Ni5SnO4(BO3)2 (Pnma): theory against experiment

Volume: calculated: r2SCAN+U 9.73 Å³/atom | measured: 9.66 Å³/atom (diffraction)